[r2SCAN+SOC] Ru6NiAl7 (space group R-3), Zn incorporated on the Al sublattice (next to 1 Ni and 7 Ru), substituted fraction x = 1/14 (remark: doubtful: it includes the strain energy of another functional's geometry): substitution energy = 1.71 eV
[HSE] MnCr2O8, two-dimensional crystal: computed widest gap near the Fermi level = 2.962 eV, computed gap between filled and empty levels = 2.962 eV, largest spin moment on one atom = 2.672 μB
[DD-RSH-CAM] GeBi4Te7 (space group P-3m1): computed widest gap near the Fermi level = 0.681 eV, computed gap between filled and empty levels = 0.681 eV; vs experiment: band gap = 0.21 eV (powder, temperature dependence of resistivity in the intrinsic region)
[LDA] CoNiCu4 (space group Cm), (010) surface, 6.1 Å film: computed band gap = 0.00 eV
[GGA-PBEsol] YScGa (space group P4/nmm), neutral Ga-on-Sc antisite, 24-atom supercell, elemental reference states: formation energy = -0.56 eV
[GGA-PBEsol] NaMnSi2O6 (space group C2/c), neutral Mn vacancy, 40-atom cell, from the pure elements: formation energy = 4.60 eV
[HISS+SOC] BaCu2In (space group R-3m), (11-20) surface, film 6.7 angstroms in thickness: density of states within about 0.2 eV of the Fermi level = 0.653 states/eV per atom
[HSE] WC-type NbN, Ge incorporated on the Nb sublattice, substituted fraction x = 1/18: substitution energy = 5.38 eV